compound  space group  system  method  remark  result  experimental value
Sn4NdSb4  #166  -  PBEsol  -  volume 29.5 Å³ per atom  -
magnesium tetrafluoroborate (Mg(BF4)2)  #164  -  vdW-DF-cx  -  exfoliation energy 15.2 meV/Å²  -
Ru3Lu2Si  #166  -  r2SCAN  the magnetic order is undecided  largest atomic moment 0.62 μB; magnetisation 0.20 T; size of the spin polarisation at Fermi level 28 %; lead of parallel spins over the best other order 2.1 meV per magnetic atom  -
KPbO4B  #62  -  DD-r2SCANH with spin-orbit coupling  -  theoretical band gap 3.89 eV  -
K3Ru2O8  R-3m  double counting: following, kelvin: 600  PBEsol+DMFT at 600 K, paramagnetic  -  paramagnet's gap by DMFT 0.0 eV; paramagnet's largest lasting local moment along one axis by DMFT 0.9 μB; largest instantaneous local moment along one axis by DMFT 1.81 μB  -
TlRb3Br6  #167  -  r2SCAN+rVV10  -  net moment 0.00 μB per atom  -
Cs2SF6  #160  nonmagnetic calculation  r2SCAN  -  density 3.72 g/cm³; cohesive energy 3.31 eV/atom  -
Mn3Ni4YO12  #204  -  r2SCAN  -  volume 9.4 Å³ per atom  -
AlGd2BC2  #166  -  r2SCAN  -  density 7.28 g/cm³; energy above competing phases 157 meV/atom; cohesive energy 5.85 eV/atom; states at Fermi level 0.24 per eV per atom  -
Mn5WTe8  C2  -  r2SCAN+rVV10  -  volume 31.6 Å³ per atom  -
Sn2Ni3CoSc2  #224  double counting: fixed, kelvin: 600  PBEsol+DMFT at 600 K with a fixed double counting, paramagnetic  -  paramagnet's gap by DMFT 0.0 eV; mass enhancement by DMFT 1.5; electronic heat capacity coefficient γ by DMFT, per formula unit 20.2 mJ/(mol K²); paramagnet's largest lasting local moment along one axis by DMFT 0.5 μB; largest instantaneous local moment along one axis by DMFT 1.41 μB  -
Fe3CuO6  #146  compare: mixture  RPBE against the same mixture  -  energy in RPBE above the mixture of its competing phases 21 meV per atom  -
Ti3VN4  Pm-3m  -  r2SCAN  -  net moment 0.00 μB per atom  -
Tl3NbTe4  P63  -  r2SCAN+rVV10  -  energy of formation -0.31 eV per atom  -
SrK2P4O12  #82  -  PBEsol, quasi-harmonic to first order  -  mean linear thermal expansion at 300 K by PBEsol 26.1 10⁻⁶/K; mean Grüneisen parameter at 300 K by PBEsol 1.02; thermal pressure coefficient at 300 K by PBEsol 1.91 MPa/K  -
NiSr2Si  #12  nonmagnetic calculation  r2SCAN  -  density 3.33 g/cm³; cohesive energy 3.61 eV/atom; states at Fermi level 0.864 per eV per atom  -
anti-CdCl2-type cesium oxide  -  -  DD-r2SCANH with spin-orbit coupling  -  theoretical band gap 2.80 eV  band gap 2.0 eV
cubic CsCdCl3  Pm-3m  -  HSE06  -  theoretical band gap 3.18 eV  CsCdCl3 (P63/mmc): optical gap 4.75 eV (optical absorption)
elpasolite BiNaCs2F6  -  -  r2SCAN  -  volume 19.2 Å³ per atom  volume 19.40 Å³/atom (diffraction)
MoW3C4  #187  -  r2SCAN  -  energy of formation -0.17 eV per atom  -
InNiMn  #194  -  r2SCAN  -  largest atomic moment 3.95 μB; magnetisation 1.05 T; size of the spin polarisation at Fermi level 11 %; lead of parallel spins over the best other order 78 meV per magnetic atom  -
CsCr3OS4  C2/m  -  r2SCAN  -  theoretical least direct gap 0.95 eV  -
arsenic pentachloride (AsCl5)  #59  -  r2SCAN+D4  -  volume 28.1 Å³ per atom  -
LiBeN  P21/c  -  PBE  -  theoretical band gap 2.05 eV  -
ZrAg3Cs2F12  #166  -  r2SCAN  -  volume 19.1 Å³ per atom  -
cesium chromium triiodide (CsCrI3)  #60  -  r2SCAN+rVV10  -  energy of formation -1.10 eV per atom  -
BiMgK  #129  -  r2SCAN with spin-orbit coupling  -  band gap by r2SCAN with spin-orbit coupling 0.43 eV  -
Ga3Rh  #63  -  PBE  -  shear modulus 39 GPa; Young's modulus 104 GPa  -
As2TeSe2  #160  -  diffusion Monte Carlo on cohesion (with LDA's fixed nodes, against r2SCAN+rVV10)  -  correction by diffusion Monte Carlo to the cohesive energy -0.23 eV per atom  -
Mo2NH  P63/mmc  no spin  r2SCAN  -  volume 9.3 Å³ per atom  -
NiMgH3  #221  -  r2SCAN  -  volume 7.3 Å³ per atom  -
BeCaLi2N2  #166  -  r2SCAN  -  density 2.23 g/cm³; energy above competing phases 45 meV/atom; cohesive energy 3.95 eV/atom  -